DFT results

r2SCAN predicts that the (211) surface of SrLaRh2O6 [Pmn21] has a surface energy of 1.43 J m⁻².
r2SCANh gives ilmenite cadmium titanate an average volume per atom of 11.7 A^3/atom. In the lab, it shows a volume of 11.85 Å³/atom (diffraction).
HSE06 predicts that ordered PbZr₀.₇₅Ti₀.₂₅O₃ [No. 160] has an average volume per atom of 14.1 A^3/atom.
r2SCAN gives RbCo₅S₈ (rubidium cobalt sulfide) [No. 12] a bulk modulus B of 85 GPa.
HSE06, on the structure from r2SCAN predicts that BAsO₃ [No. 19] has an optical dielectric constant ε∞ calculated with HSE06 of 2.77.
r2SCAN predicts that NaAg₇Ta₈O₂₄ (sodium silver tantalum oxide) [No. 146] has an E_form of -2.29 eV/atom.
r2SCAN gives Y₃Mg₂In₁₁Sn₂N₁₈ [No. 143] a calculated energy band gap of 0.58 eV.
r2SCAN+rVV10 gives Ag₉MgAl₇Se₁₆ (silver magnesium aluminum selenide) [No. 218] an E_form of -0.63 eV/atom.
r2SCAN+rVV10, without spin-orbit coupling, over all directions gives ZrSnSi₂Se₆ [No. 149] a conduction-band effective mass of 2.48 mₑ.
r2SCAN+rVV10 predicts that ZnCoS2 [R3m] has a bulk modulus B of 79 GPa.
r2SCAN predicts that ordered CdSe₀.₅S₀.₅ [No. 122] has an average volume per atom of 27.1 A^3/atom.
r2SCAN with independent particles and HSE06's gap, where absorption reaches 1 per μm predicts that Ga2Se5 [I4/m] (remark: by direct transitions alone, 0.12 eV above the indirect gap) has an E(α = 1 μm⁻¹) of 2.31 eV.